Computed values

- ordered Ga0.25Al0.75N (P-43m): r²SCAN volume 10.7 Å³ per atom
- sodium titanium sulfide NaTiS2 (R-3m): PBEsol volume 17.5 Å³ per atom [measured: volume 17.87 Å³/atom (diffraction)]
- NbO2 (C2/m), +0.75% biaxial strain in the (001) plane: PET-OMAD-S (machine-learned potential) volume 13.4 Å³ per atom [measured: unstrained NbO2 (I41/a): volume 11.59 Å³/atom (diffraction)]
- ordered HgS0.2Se0.4Te0.4 (R3m): PBEsol volume 30.3 Å³ per atom
- PbZnSeTe (R3m): PBE volume 34.7 Å³ per atom
- NbRuCo2 (Pmm2): PBEsol volume 12.5 Å³ per atom
- potassium sodium oxide KNaO (F-43m), at 10 GPa: r²SCAN volume 15.2 Å³ per atom
- Ba2InSbSe5 (Cmc21): MACE-MPA-0 (machine-learned potential) volume 31.3 Å³ per atom [measured: volume 29.56 Å³/atom (153 K, diffraction)]
- Fe3CoMn3 (Cm): PBEsol (remark: doubtful) volume 10.0 Å³ per atom
- Ga3PAs2 (P3m1): PBE volume 22.7 Å³ per atom
- SiZr3O8 (Pmmm): PBEsol volume 10.1 Å³ per atom
- Au-Ag-Zn compound AuAgZn6 (R-3m): PBE volume 15.6 Å³ per atom
- Ti-Cu-Al compound Ti2CuAl (Cmmm), at 2 GPa: optB88-vdW volume 15.0 Å³ per atom
- zirconium nitride ZrN (P63/mmc): MACE-MPA-0 (machine-learned potential) volume 12.3 Å³ per atom [measured: ZrN (Fm-3m): volume 11.99 Å³/atom (diffraction)]
- gold nickel selenide AuNiSe2 (Amm2), at 4.5 GPa: PBE volume 20.5 Å³ per atom
- magnesium sulfide MgS (P63mc): PET-MAD-S 1.6 (machine-learned potential) volume 22.7 Å³ per atom [measured: MgS (Fm-3m): volume 17.61 Å³/atom (diffraction)]
- mercury oxide HgO (P63mc): PET-OMat-S+D3(BJ) (machine-learned potential) volume 18.1 Å³ per atom [measured: HgO (Imm2): volume 16.13 Å³/atom (diffraction)]
- Hf2NbC2N (I4mm): PBE volume 11.8 Å³ per atom
- NbCd (Pmma), +0.5% biaxial strain in the (001) plane: CHGNet 0.3.0 (machine-learned potential) volume 19.4 Å³ per atom
- simple cubic Sb: r²SCAN volume 29.5 Å³ per atom [measured: volume 31.55 Å³/atom (diffraction)]
- ordered SrHf0.5Zr0.5SO2 (I4/m): MACE-MPA-0 (machine-learned potential) volume 17.1 Å³ per atom
- lutetium iron chromium oxide LuFeCrO4 (R3m), [0001] axis strained uniaxially by +2.4%: PBE volume 12.4 Å³ per atom
- Ti3SnO8 (C2/m), +1.2% biaxial strain in the (001) plane: LDA volume 10.7 Å³ per atom
- B4N2AsP (P1), +1% uniaxial strain along [001]: PBE volume 10.4 Å³ per atom
- ordered Ga0.5Al0.5As0.5Sb0.5 (Pm): SevenNet-0 (machine-learned potential) volume 26.7 Å³ per atom
- B2 NiTi (Pm-3m): LDA volume 12.7 Å³ per atom [measured: NiTi (P21/m): volume 13.68 Å³/atom (diffraction)]
- Sr2LaIn (Fm-3m): PBE volume 38.2 Å³ per atom
- ordered ZnS0.625Se0.375 (P3m1), [1-100] axis strained uniaxially by -2%: PBEsol volume 20.2 Å³ per atom
- BaSrTi2O6 (Pm), +2.4% biaxial strain in the (001) plane: CHGNet 0.3.0 (machine-learned potential) volume 13.2 Å³ per atom
- strontium iron tin oxide Sr2FeSn2O7 (P-421m): PBE+U volume 17.6 Å³ per atom
- magnesium beryllium arsenide MgBe2As2 (P-3m1): LDA volume 15.2 Å³ per atom
- LaCuSTe (P21/c), +1.5% isotropic strain within the (010) plane: r²SCAN volume 24.2 Å³ per atom [measured: unstrained LaCuSTe (P21/c): volume 23.46 Å³/atom (153 K, diffraction)]